When rhombohedral In₄AlP₄Sb (space group R3m, #160) is calculated with GGA-PBEsol (remark: without LO-TO splitting), the top zone-centre optical mode is 423 1/cm.
When CaSWO6 (space group P3) is calculated with GGA-PBEsol, the mean atomic volume is 13.4 Å3/atom.
We ran LDA on orthorhombic GeSiO₄ (space group Cmmm, #65) (+1% biaxial strain in the (001) plane) and found that its calculated energy gap is 2.99 eV.
We ran GGA-PBEsol on HfZrMoIr (space group F-43m) and found that its mean atomic volume is 17.3 Å3/atom.
We ran r²SCAN+D3(BJ) on BiTeF (space group P3m1) and found that its mean atomic volume is 24.8 Å3/atom.
We ran PBEsol+SOC on monoclinic Pb₂SiGe₃ (space group Cm, #8) and found that its density of electronic states g(E) within roughly 0.2 eV on either side of the Fermi level is 0.111 states/eV per atom.
When tetragonal ScPdGa₅ (space group P4/mmm, #123) is calculated with MS1, the calculated energy gap is 0.00 eV.
We ran MACE-MPA-0 (machine-learned potential) on tetragonal TaNi₂Si₂ (space group I4/mmm, #139) (remark: without LO-TO splitting) and found that its top zone-centre optical mode is 532 1/cm.
When orthorhombic AlNbO₄ (space group Cmmm, #65) (+1% biaxial strain in the (100) plane) is calculated with TM, the E(ε) − E(0) is 3.495 meV per atom and the mean in-plane stress σ_∥ (positive = tensile) is 5.764 GPa.
When trigonal In₂GaAs₂Sb (space group P3̄m1, #164) is calculated with HISS+SOC, the calculated energy gap is 0.00 eV.
We ran HSE on Hf8CN (space group Fm-3m) (on the lattice of Ti8CN) and found that its density of electronic states g(E) within roughly 0.2 eV on either side of the Fermi level is 0.577 states/eV per atom.
When hexagonal NbAuB (space group P6̄2m, #189) is calculated with HSE, the calculated energy gap is 0.00 eV.
We ran PBEsol+D3(BJ) on trigonal Al₂PSb (space group P3m1, #156) and found that its calculated smallest valence-to-conduction band gap at the same k-point is 0.287 eV.
When rhombohedral ScRbO₂ (space group R3̄m, #166) is calculated with GGA-PBEsol, the threshold energy for strong absorption (10 per micrometer) is 4.220 eV, the R at 589 nm is 13.31 %, the n at 589 nm is 2.148, the k at 589 nm is 0.000, the n at 193 nm is 2.327 and the k at 193 nm is 0.552.
When tetragonal Ti₂AlCu (space group P4/mmm, #123) (on the lattice of Ti2AlAg) is calculated with optB86b-vdW+SOC, the density of electronic states g(E) within roughly 0.2 eV on either side of the Fermi level is 1.290 states/eV per atom and the largest on-site spin moment is 0.002 μ_B.
When GaAlIn2NAs3 (space group Pmm2) is calculated with PET-OMAD-S (machine-learned potential), the lowest Γ-point phonon frequency excluding acoustic modes (imaginary reported as negative) is 53.77 1/cm.
We ran r²SCAN on tetragonal GaAl₂N₃ (space group P4/nmm, #129) (-2.4% biaxial strain in the (110) plane) and found that its calculated energy gap is 3.02 eV. Experimentally, GaAl2N3 (alloy, P63mc) has a band gap of 4.87 eV (film, optical transmittance and reflectance).
We ran r²SCAN+D3(BJ) on Ba2IBr3 (space group P-4m2) and found that its theoretical density is 4.421 g/cc, its mean nearest-neighbour distance is 3.378 Å, its a-axis length is 5.541 Å, its unit-cell edge length c is 7.844 Å, its I–neighbour distance averaged over the 4 closest atoms is 3.445 Å and its Br–neighbour distance averaged over the 4 closest atoms is 3.378 Å.
When Sr2InSbO6 (space group C2/m) is calculated with HSE, the mean bond length between the In site and its 6 nearest neighbours is 2.148 Å.
When tetragonal HfZr₂Ni (space group P4/mmm, #123) is calculated with r²SCAN, the lowest Γ-point phonon frequency excluding acoustic modes (imaginary reported as negative) is 100.6 1/cm.
When HfPtAg (space group I4mm) is calculated with GGA-PBEsol, the compression modulus is 172 GPa.
When cubic Cu₂O (space group Fm3̄m, #225) is calculated with HSE (remark: without LO-TO splitting), the top zone-centre optical mode is 100 1/cm. When Cu2O (Pn-3m) is measured, the highest zone-centre phonon is 79 meV (Γ4- (Γ15-) mode).
When Sr2BiTaO6 (space group Fm-3m) is calculated with r²SCAN (remark: without LO-TO splitting), the top zone-centre optical mode is 847 1/cm.
When B2CTe (space group I-42d) is calculated with LDA (remark: without LO-TO splitting), the top zone-centre optical mode is 901 1/cm.
When tetragonal Sc₄Au₆CuAg (space group I4mm, #107) is calculated with GGA-PBEsol, the mean atomic volume is 17.5 Å3/atom.
When orthorhombic WTiMo₂Te₈ (space group Pmm2, #25) (at 0.5 GPa) is calculated with LAK, the density of electronic states g(E) within roughly 0.4 eV on either side of the Fermi level is 0.421 states/eV per atom.
When cubic Li₃Te (space group Pm3̄m, #221) (on the lattice of Ag3Te) is calculated with GGA-PBEsol, the density of electronic states g(E) within roughly 0.2 eV on either side of the Fermi level is 0.184 states/eV per atom, the direction-averaged ω_p is 3.696 eV and the ρ_0λ averaged over transport directions is 26.60 10⁻¹⁶ Ω m².
When tetragonal Ta₂Ru (space group P4/mmm, #123) is calculated with r²SCAN, the mean atomic volume is 16.5 Å3/atom.
When trigonal Hf₂C (space group P3̄m1, #164) is calculated with BEEF-vdW, the mean atomic volume is 16.5 Å3/atom.
When orthorhombic Mn₂Fe₄Al₅Sn (space group Imm2, #44) is calculated with r²SCAN, the Al–neighbour distance averaged over the 6 closest atoms is 2.569 Å.
When Ti4IrCu (space group P4/mmm) is calculated with r²SCAN, the a-axis length is 3.015 Å, the unit-cell edge length c is 10.13 Å, the theoretical density is 8.068 g/cc and the mean nearest-neighbour distance is 2.685 Å.
When orthorhombic Y₂Ni₂Sn (space group Immm, #71) is calculated with WC, the density of electronic states g(E) within roughly 0.2 eV on either side of the Fermi level is 0.750 states/eV per atom.